Simulation summary

When europium(III) tungstate (Eu2W3O12) [C2/c] is calculated with HSEsol, the magnetic moment is 0.71 μB/atom. We ran B3LYP on Heusler MnRu2Si [Fm-3m] and found that its spin moment of Mn is 3.61 μB. Experiment gives BeBr2 (Ibam) a = 5.569, b = 10.405, c = 5.543 Å (diffraction, on the paper's own axes). When α-beryllium dibromide is calculated with PBE+D3, the lattice constant a is 5.522 Å, the lattice constant b is 10.447 Å and the lattice constant c is 5.501 Å. When rock-salt BaTe [Fm-3m] is calculated with HSE06+D3, the computed least direct gap is 2.60 eV. We ran DFT (LDA) on Ni3V2O8 [Cmce] and found that its isotropic shear modulus is 69.6 GPa, its isotropic Young's modulus is 183 GPa, its isotropic Poisson's ratio is 0.316, its elastic constant C11 is 261 GPa, its elastic constant C12 is 123 GPa and its elastic constant C13 is 116 GPa. We ran r²SCANh on SrIn2As2 [P63/mmc] and found that its volume is 28.3 Å³/atom. We ran DFT (LDA) on dicadmium stannate (Cd2SnO4) [Pbam] and found that its formation energy is -1.60 eV/atom. In the lab, Pb5(PO4)3Cl (P63/m) shows a volume of 15.14 Å³/atom (diffraction). When Pb5(PO4)3Cl [P63/m] is calculated with revPBE, the volume is 16.6 Å³/atom. As measured, Ni2TiGa (Fm-3m) has a = 5.88 Å (diffraction). We ran DFT (r2SCAN) on Heusler Ni2TiGa [Fm-3m] and found that its lattice constant a is 5.844 Å. When CuAs2O4 [P42/mbc] is calculated with optB88-vdW, the computed band gap is 0.74 eV. When Aurivillius-phase strontium bismuth niobium oxide [Cmc21] is calculated with optB88-vdW (remark: without LO-TO splitting), the highest zone-center phonon is 856 cm-1. When TlAsS2 [P21/c] is calculated with HSEsol, the formation energy is -0.28 eV/atom. Experiment gives SnMnCo2 (Fm-3m) a formation enthalpy of -62.5 kJ/mol (give or take 0.029, at 298 K, by direct synthesis calorimetry). When SnMnCo2 [Fm-3m] is calculated with BEEF-vdW, with its ensemble's spread, the formation energy is -0.12 eV/atom. We ran hybrid DFT (HSE06) on ErPO4 [I41/amd] (remark: 4f levels left out) and found that its computed band gap is 8.08 eV. Experiment gives BiVO4 (C2/c) a bulk modulus of 150 GPa. We ran PBE0, Reuss's bound, as under hydrostatic pressure on tetragonal zircon BiVO4 [I41/amd] and found that its bulk modulus is 118 GPa. We ran HSEsol on GdCd4O10B3 [Cm] and found that its computed band gap is 3.70 eV. As measured, CaO (Fm-3m) has a shear modulus of 81 GPa (rock salt, 298 K, Hill average of single-crystal constants, ultrasonic pulse), a Young's modulus of 200 GPa (ceramic), a Poisson's ratio of 0.21 (300 K, isotropic average from elastic moduli), a C11 of 223 GPa (NaCl type, single crystal, 298 K, adiabatic) and a C12 of 59 GPa (NaCl type, single crystal, 298 K). When burnt lime (CaO) is calculated with PBE+D3, the isotropic shear modulus is 79.5 GPa, the isotropic Young's modulus is 193 GPa, the isotropic Poisson's ratio is 0.214, the elastic constant C11 is 226 GPa, the elastic constant C12 is 55.8 GPa and the elastic constant C13 is 55.8 GPa. When In2Au [Fm-3m] is calculated with r²SCAN+rVV10, the isotropic shear modulus is 23.4 GPa, the isotropic Young's modulus is 63.7 GPa, the isotropic Poisson's ratio is 0.361, the elastic constant C11 is 103 GPa, the elastic constant C12 is 63.2 GPa and the elastic constant C13 is 63.2 GPa. We ran DFT-PBE on B2 AuTm and found that its formation energy is -0.90 eV/atom. Measurements on TaCo2 (Fd-3m) find a = 6.71 Å (diffraction). When C15 TaCo2 [Fd-3m] is calculated with revPBE, the lattice constant a is 6.758 Å. When barium manganese tetrafluoride (BaMnF4) [Cmc21] is calculated with r²SCANh, the elastic constant C33 is 71.0 GPa, the elastic constant C44 is 21.7 GPa and the elastic constant C66 is 23.9 GPa. When ZrO2 (P21/c) is measured, a = 5.147, b = 5.204, c = 5.313 Å (X-ray powder diffraction, on the paper's own axes). We ran revPBE on monoclinic ZrO2 [P21/c] and found that its lattice constant a is 5.219 Å, its lattice constant b is 5.261 Å, its lattice constant c is 5.417 Å and its cell angle β is 99.72 degrees. When Ta3N5 (Cmcm) is measured, a = 3.893, b = 10.264, c = 10.264 Å (diffraction, on the paper's own axes). When orthorhombic tritantalum pentanitride is calculated with optB88-vdW, the lattice constant a is 3.895 Å, the lattice constant b is 10.310 Å and the lattice constant c is 10.336 Å. Measurements on HfPt (Cmcm) find a formation enthalpy of -226 kJ/mol (experimental value quoted from Gachon et al.). When B33 HfPt [Cmcm] (on the r2SCAN structure) is calculated with RPA, the formation energy is -1.14 eV/atom.